Calculated properties

[DFT-r2SCAN] hexagonal LiMgNi2B2 (space group P6_222), spin-unpolarized: G-modulus = 61 GPa, Young's modulus E = 160 GPa
[DFT-r2SCAN] orthorhombic Ho3HgN (space group Cmcm) (remark: 4f levels left out): average binding energy of interstitial F = 5.21 eV/atom, volume expansion upon F insertion = 6.5 %, moles of F atoms taken up per mole of host formula units = 1, energy above competing phases after full F insertion = 167 meV atom⁻¹, mean fluorine binding energy in the F-filled host = 5.21 eV
[r²SCAN+rVV10] Mg3SbAs (space group P3m1): heat of formation = -0.60 eV/atom
[PBEsol+DMFT at 600 K with a fixed double counting, paramagnetic] tetragonal Cr3GeN (space group P-42_1m), double counting: fixed, kelvin: 600: DMFT bandgap Eg in the PM phase = 0.0 eV, correlation-induced mass enhancement calculated with DMFT = 3.3, γ per formula unit (DMFT) = 56.4 mJ/(mol K²), largest long-lived local moment along one axis in paramagnetic DMFT = 1.7 μ_B, largest instantaneous local magnetic moment along one axis from DMFT = 2.63 μ_B
[r²SCAN+U+rVV10] tetragonal chromous chloride (space group I4/mcm): heat of formation = -1.12 eV/atom [experimental value: CrCl2 (orthorhombic, Pnnm): formation enthalpy -94.5 kcal/mol (298 K)]
[DFT-r2SCAN] orthorhombic Li10Zn2O7 (space group Amm2): magnetization M = 0.00 μB/atom
[r²SCAN+rVV10] monoclinic silver bismuth ditelluride (space group P2_1/m): average volume per atom = 31.4 Å3/atom [experimental value: AgBiTe2 (P-3m1): volume 29.89 Å³/atom (diffraction)]
[DFT-r2SCAN] rhombohedral Y2CSe (space group R-3m): crystallographic density Dx = 5.52 g/cm^3, E_coh = 6.01 eV/atom